Simulation summary

Within DFT-r2SCAN, Cu1 Mo3 (Pm-3m) is found to have an electron-phonon coupling constant λ of 0.459 and an electrons' mean free path at 300 K of 7.699 nm.

Within AM05, Ba1 Mg2 Sb2 (P-3m1) (pressurized to 4.5 GPa) is found to have a mean electron mass of 0.31 electron masses.

Cu3AlRh2O6 (C2/m) was studied in DFT-PBEsol, where its mean distance from Rh to its 6 nearest neighbours equals 2.032 Å and its mean distance from Al to its 6 nearest neighbours equals 1.925 Å.

Within AM05, B2 HfOs is found to have a density of states within about 0.2 eV of the Fermi level of 0.178 states/eV per atom, a shear modulus (Hill average) of 127.5 GPa, a Young's modulus (Hill average) of 325.9 GPa, an elastic constant C11 of 442.8 GPa, an elastic constant C12 of 146.4 GPa and an elastic constant C44 of 115.3 GPa.

Within DFT-PBEsol, Cl2 I1 Rb1 (R-3m) (remark: without LO-TO splitting) is found to have a top optical phonon of 263 cm⁻¹.

half-Heusler YNiBi (F-43m) was studied in PET-OMAD-S (machine-learned potential), where its bulk modulus equals 87 GPa.

α-GeTe (R3m) (-2% biaxial strain in the (0001) plane) was studied in DFT-PBE, where its volume equals 27.9 Å³ per atom. Experimentally, unstrained GeTe (Fm-3m) has a volume of 26.81 Å³/atom (diffraction).

cubic SrF2 (Fm-3m) ((001) plane strained biaxially by -1.6%) was studied in PBE+D3(BJ), where its energy relative to the unstrained cell equals 3.703 meV/atom and its mean in-plane stress, positive in tension equals -2.189 GPa.